DFT results

DFT (r2SCAN) predicts that BiCl6Cs2In in Fm-3m has a density of 3.67 g/cm³, an energy above competing phases of 85 meV/atom and a cohesive energy of 3.01 eV/atom. AFQMC on cohesion (with the RPA's size correction) predicts that cubic perovskite CaCsH3 has a cohesive energy by AFQMC of 2.45 eV per atom and a share of the cohesive energy that comes from correlation of 27 %. DFT (PBE) gives Hg2I2S in P3m1 a net moment of 0.00 μB/atom. DFT (r2SCAN) gives Cr3GaS6 in Imm2 an energy of formation of -1.00 eV/atom. hybrid DFT (HSE06) predicts that KPt2S3 in R-3m has a calculated least direct gap of 2.21 eV, a density of 6.19 g/cm³ and an energy above competing phases of -56 meV/atom. Experimentally, KPt2S3 (phase not stated) has a density of 6.44 g/cm³ (288 K). hybrid DFT (HSE06) gives AgO4Re in Cmcm a calculated least direct gap of 3.78 eV. DFT (r2SCAN) gives CrMoS4Zn in Imm2 a calculated band gap of 0.94 eV. DFT (r2SCAN) predicts that Ge2NpRu2 in I4/mmm has a largest atomic moment of 3.72 μB, a magnetisation of 0.00 T, a size of the spin polarisation at Fermi level of 0.0 % and a lead of parallel spins over the best other order of -109 meV per magnetic atom. r²SCAN+D4 predicts that Br5Sc2Te2Y in P-1 (remark: the crystal is unstable) has an energy to give off solid Br of 1.45 eV per atom. r²SCANh predicts that ZnAl2S4 in Pc has a volume of 21.0 Å³/atom. In the lab, ZnAl2S4 (Fd-3m) shows a volume of 17.88 Å³/atom (diffraction). r²SCAN+U gives CrCs2CuF6 in Fm-3m a largest atomic moment of 2.48 μB, a magnetisation of 0.00 T and a lead of parallel spins over the best other order of -1.2 meV per magnetic atom. r²SCAN+rVV10 predicts that Tl2Cd3PoTe3 in P21/m has a bulk modulus of 25 GPa. DFT (r2SCAN) predicts that CdCsLiS2 in P3m1 has an energy of formation of -1.21 eV/atom. r²SCAN+U gives CoKO3Rb in Aem2 a largest atomic moment of 2.84 μB, a magnetisation of 0.00 T and a lead of parallel spins over the best other order of -308 meV per magnetic atom. DFT (r2SCAN) gives Co2CuBe3 in P-3m1 a bulk modulus of 196 GPa. PBEsol+DMFT at 600 K with a fixed double counting gives hexagonal Laves phase Co2Mg (double counting: fixed, kelvin: 600) a magnetic ions' share of the states at the poorer edge of the gap by DMFT, taken as 0 if there is no gap or a wide band sets it of 0.0 %. hybrid DFT (HSE06) gives CuCoSnS4 in Imma a calculated band gap of 1.40 eV. hybrid DFT (HSE06) gives BaCuFTe in P4/nmm a calculated least direct gap of 2.01 eV, a density of 6.20 g/cm³ and an energy above competing phases of -25 meV/atom. As measured, it has a band gap of 2.3 eV (298 K, bulk sample). r²SCAN+rVV10 gives AsFeTi in P-62m a density of 7.18 g/cm³, an energy above competing phases of 17 meV/atom, a cohesive energy of 5.00 eV/atom and a states at Fermi level of 0.47 per eV per atom. DFT (r2SCAN) predicts that Ba2F7Lu in P-1 has a density of 5.86 g/cm³, an energy above competing phases of 27 meV/atom and a cohesive energy of 5.72 eV/atom. DFT (r2SCAN) predicts that NiSc6Te2 in P-62m has a bulk modulus of 78 GPa. r²SCAN+rVV10 predicts that K6LaSb3 in Cmc21 has a net moment of 0.00 μB/atom. DFT (r2SCAN) predicts that V2FeH6 in Fm-3m has a largest atomic moment of 2.05 μB, a magnetisation of 1.21 T, a size of the spin polarisation at Fermi level of 99 % and a lead of parallel spins over the best other order of 78.9 meV per magnetic atom. DFT (r2SCAN) gives Cd2PtSr in Cmcm a volume of 24.0 Å³/atom.